Calculated properties

* BaAu2Al2 [I4/mmm]: r2SCAN formation energy -0.6 eV/atom
* Cr2VI6 [C2/m]: r²SCAN+U+rVV10 formation energy -0.6 eV/atom
* SrCa2Ir [Cmcm]: r2SCAN formation energy -0.3 eV/atom
* YFeGa [C2/m]: r2SCAN formation energy -0.3 eV/atom
* AgBi2GeTe4 [P2/m]: r²SCAN+rVV10 formation energy -0.1 eV/atom
* Ag3Au2Zn3 [Pmmm]: r2SCAN formation energy -0.1 eV/atom
* TiMo5 [Cmmm]: r2SCAN formation energy -0.1 eV/atom
* HfCuAgZn [F-43m]: r2SCAN formation energy -0.1 eV/atom
* YSeF [P63/mmc]: r2SCAN formation energy -3.2 eV/atom
* ScMgPt2Ga4 [Amm2]: r2SCAN formation energy -0.8 eV/atom
* K2NiTeO6 [R3]: r²SCAN+U formation energy -1.4 eV/atom
* Na4Al3Ta(PO4)6 [P1]: r2SCAN formation energy -2.7 eV/atom
* C22H15NOS [P-1]: r²SCAN+rVV10 formation energy 0.0 eV/atom
* LiIn3F6 [Fm-3m]: r2SCAN formation energy -2.4 eV/atom
* RbLi2CeI6 [R3]: r²SCAN+U formation energy -1.6 eV/atom
* SrMnO3 [P63mc]: r²SCAN+U formation energy -2.5 eV/atom
* LaCoNiAs2 [I-4m2]: r2SCAN formation energy -0.8 eV/atom
* Hf2NbB2 [P4/mbm]: r2SCAN formation energy -0.6 eV/atom
* Cs2HgBr3Cl [Immm]: r²SCAN+rVV10 formation energy -1.5 eV/atom
* Sc2V4Zn3N3 [C2/c]: r2SCAN formation energy -1.0 eV/atom
* HgCrO4 [P21/c]: r2SCAN formation energy -1.3 eV/atom
* SrRhF5 [C2/c]: r2SCAN formation energy -2.8 eV/atom
* Y3FeIn3Ge2 [P-62m]: r2SCAN formation energy -0.6 eV/atom
* La3Zn22 [I41/amd]: r2SCAN formation energy -0.3 eV/atom [measured: formation enthalpy = -647.4 kJ/mol (powder, 298 K, solution calorimetry in liquid tin)]